Calculated properties

Mg2PAt in I-42d / HSE06 hybrid DFT / computed smallest direct gap: 2.404 eV
SrZnTeO5 in C2/c / r2SCAN meta-GGA (remark: doubtful) / hole mass (harmonic mean over directions): 2.030 m_e
Ag10CoNi in I4/mmm / DFT (PBEsol) (remark: without LO-TO splitting) / top optical phonon: 217 cm⁻¹
ZnWO4 in I4_1/a / r2SCAN+rVV10 / computed smallest direct gap: 2.559 eV
K3NbO4 in I4/mmm / Hartree-Fock / computed smallest direct gap: 10.08 eV
LiMg2GaS4 in I-42m / DFT (PBEsol) / static permittivity: 7.2
LiAlS2 in P-4m2 / TM / mean electron mass: 0.48 electron masses
SrZnInCd2 in C2 / r2SCAN+rVV10+SOC / volume: 24.6 Å³ per atom
ScHf2Cu3 in P4/mmm / r2SCAN meta-GGA / density: 9.750 g/cm³ / mean distance to the nearest neighbour: 2.776 Å / lattice constant a: 3.207 Å / lattice constant c: 9.814 Å / mean distance from the Cu site to its 14 nearest neighbours: 2.981 Å
BaPdZnGa in R3m / PET-MAD-S 1.6 (machine-learned potential) (remark: without LO-TO splitting) / top optical phonon: 193 cm⁻¹
Ga4P2AsSb in Pmm2, in the unit cell of Al4P2AsSb / HSE06@PBE / computed band gap: 1.07 eV
Sr2ZrPbO6 in R3 / WC / volume: 14.5 Å³ per atom
AgIn2Au in I4mm / PET-OMAD-S (machine-learned potential) / bulk modulus: 68 GPa
Hf4RuAl in I422 / DFT (PBEsol) / density of states within about 0.2 eV of the Fermi level: 0.995 states/eV per atom / shear modulus (Hill average): 37.31 GPa / Young's modulus (Hill average): 102.5 GPa / elastic constant C11: 190.9 GPa / elastic constant C12: 128.8 GPa / elastic constant C13: 99.94 GPa
MgZn3O4 in Cmmm, [100] axis strained uniaxially by -1.6% / vdW-DF-cx / energy relative to the unstrained cell: 1.453 meV/atom / uniaxial stress, positive in tension: -3.420 GPa
trigonal Cs3Bi2Cl9 / DD-r2SCANH / computed smallest direct gap: 5.268 eV [observed: Cs3Bi2Cl9 (Pnma): smallest direct gap = 4.42 eV (295 K, continuum onset)]
RbHgScF6 in P312, [11-20] axis strained uniaxially by -1.2% / DFT-LDA / computed band gap: 3.35 eV
GeCu2O4 in Fddd, +2% biaxial strain in the (110) plane / AM05+U / net moment: 0.00 μB per atom
K2Li4BiSb in Pmm2, [001] axis strained uniaxially by -1.5% / HSE06 hybrid DFT (remark: without LO-TO splitting) / top optical phonon: 393 cm⁻¹
MgSe2 in R-3m, (0001) biaxial strain, ε = +2.4% / PET-OMat-S (machine-learned potential) (remark: without LO-TO splitting) / top optical phonon: 265 cm⁻¹
Ba2GaO4 in I4/mmm / AM05 / volume: 15.3 Å³ per atom
NaScCuAgCl6 in R3 / HSEsol+SOC (remark: doubtful: the cell and its end members may not have kept one structure) / energy of mixing from NaScAg2Cl6 and NaScCu2Cl6 in the R3 structure: 6.212 meV/atom
wurtzite InP in P6_3mc, [1-100] axis strained uniaxially by +1.5% / r2SCAN meta-GGA / lowest optical phonon at the zone centre (negative if imaginary): 54.06 cm⁻¹ / mean lattice thermal conductivity at 300 K: 69.93 W/(m K) / lattice thermal conductivity across the c axis at 300 K: 70.87 W/(m K) / lattice thermal conductivity along the c axis at 300 K: 68.06 W/(m K) / mean lattice thermal conductivity at 300 K with a single isotope of each element: 70.51 W/(m K) [observed: InP (F-43m): thermal conductivity = 68 W/(m K) (300 K, n-type); unstrained InP (F-43m): thermal conductivity = 69 W/(m K); unstrained InP (zincblende, F-43m): thermal conductivity = 68 W/(m K) (298 K)]
wurtzite InN / PBEsol+D3 / computed band gap: 0.00 eV [observed: band gap = 0.7 eV (approximate)]
B4N2AsP in Pm / HSEsol (remark: doubtful) / computed band gap: 0.34 eV
SrMgSe2 in R-3m / PET-OMat-S (machine-learned potential) / energy of formation: -1.60 eV per atom
TaCo2As2 in P-3m1 / DFT (PBEsol) / density of states within about 0.2 eV of the Fermi level: 0.639 states/eV per atom / shear modulus (Hill average): 62.29 GPa / Young's modulus (Hill average): 168.8 GPa / elastic constant C11: 281.0 GPa / elastic constant C12: 151.8 GPa / elastic constant C13: 149.4 GPa
Mg3Au2Cu in Cmmm, in the unit cell of Mg3Ir2Cu / HSE06 hybrid DFT / lowest optical phonon at the zone centre (negative if imaginary): 58.39 cm⁻¹
CaCuF6 in R-3, (0001) biaxial strain, ε = -0.8% / r2SCAN+D3(BJ)-ATM / net moment: 0.12 μB per atom
RuAsP in Pmn21, +3% biaxial strain in the (001) plane / HSE06 hybrid DFT / computed band gap: 0.84 eV [observed: unstrained RuAsP (phase not stated): optical gap = 0.8 eV (298 K, approximate, sintered powder, diffuse reflectance)]
Ag2Pd2Ni in P2/m / DFT (PBEsol) / volume: 14.6 Å³ per atom
SrBi2O4 in C2/m / CHGNet 0.3.0 (machine-learned potential) / volume: 19.2 Å³ per atom